Simulation summary

## Ti₂CoPt₂CuAl₂ (P4̄m2)
r2SCAN results
remark: not the ground state
average volume per atom: 14.1 Å³/atom

## LuTaO₄ (I4₁/amd)
MACE-MPA-0+D3(BJ) (machine-learned potential) results
average volume per atom: 14.1 Å³/atom
observed: LuTaO4 (P2/c): volume = 11.92 Å³/atom (diffraction)

## VTi5Al2 (R-3m)
PBEsol results
average volume per atom: 15.8 Å³/atom

## matlockite-type BiOBr, -3% biaxial strain in the (001) plane
HSE06+D3 results
average volume per atom: 21.0 Å³/atom
observed: unstrained BiOBr (P4/nmm): volume = 20.64 Å³/atom (diffraction)

## C5P4 (R3c)
PBEsol+D3(BJ) results
average volume per atom: 16.4 Å³/atom

## Ca₃SiO (Pnma)
HSE06 results
average volume per atom: 20.9 Å³/atom
observed: volume = 20.98 Å³/atom (diffraction)

## MgHg2Zn2Te5 (R3m), R3m order with 21% unlike pairs
r2SCAN results
average volume per atom: 32.3 Å³/atom

## ordered BaSn₀.₇₅Ge₂.₂₅ (Cm)
PET-OMat-S (machine-learned potential) results
average volume per atom: 27.2 Å³/atom

## TiCu₂Al (P6₃/mmc)
PET-OMat-S (machine-learned potential) results
average volume per atom: 14.1 Å³/atom
observed: TiCu2Al (Fm-3m): volume = 13.66 Å³/atom (diffraction)

## Cd4HgSe2Te3 (R3m)
PET-OMAD-S (machine-learned potential) results
average volume per atom: 31.8 Å³/atom

## Co₄N (Pm3̄m), at 8 GPa
r2SCAN results
average volume per atom: 9.9 Å³/atom

## Nb₄CoP (P4/mcc)
PET-OMat-S (machine-learned potential) results
average volume per atom: 15.9 Å³/atom
observed: volume = 15.58 Å³/atom (diffraction)

## FePSe (P2₁/c), -1.5% uniaxial strain along [001]
SevenNet-0 (machine-learned potential) results
average volume per atom: 14.4 Å³/atom

## GdNiPb₂ (P4/nmm)
PET-OMat-S (machine-learned potential) results
average volume per atom: 24.1 Å³/atom

## Hg₆S₅Te (R3)
r2SCAN results
average volume per atom: 27.6 Å³/atom

## tetragonal SrTiO₃ (I4/mcm), -2% biaxial strain in the (001) plane
MACE-MPA-0 (machine-learned potential) results
average volume per atom: 12.0 Å³/atom
observed: unstrained SrTiO3 (I4/mcm): volume = 11.84 Å³/atom (diffraction)

## In₅BN₅P (Cm)
PBEsol results
average volume per atom: 15.1 Å³/atom

## hcp Li (P6₃/mmc)
PBEsol results
average volume per atom: 20.2 Å³/atom
observed: volume = 21.34 Å³/atom (78 K, diffraction)

## SrMgSn₂Se₄ (Cmmm), +3% biaxial strain in the (100) plane
LAK results
average volume per atom: 28.9 Å³/atom

## Ti₄Mg₃ (I4/mmm)
EAM (force field) results
average volume per atom: 19.8 Å³/atom

## AgCu₃Al₃ (R3m)
MACE-MPA-0 (machine-learned potential) results
average volume per atom: 14.5 Å³/atom

## CrIr₂Ni₉ (P4/mmm)
SevenNet-l3i5 (machine-learned potential) results
average volume per atom: 11.4 Å³/atom

## CsAgGeF₆ (P312)
PET-MAD-S 1.6 (machine-learned potential) results
average volume per atom: 20.0 Å³/atom

## Ga5Sn3 (P4/mmm)
HSE06 results
remark: doubtful: it relaxed to a cell whose proportions differ from the given one's by over 8%
average volume per atom: 22.2 Å³/atom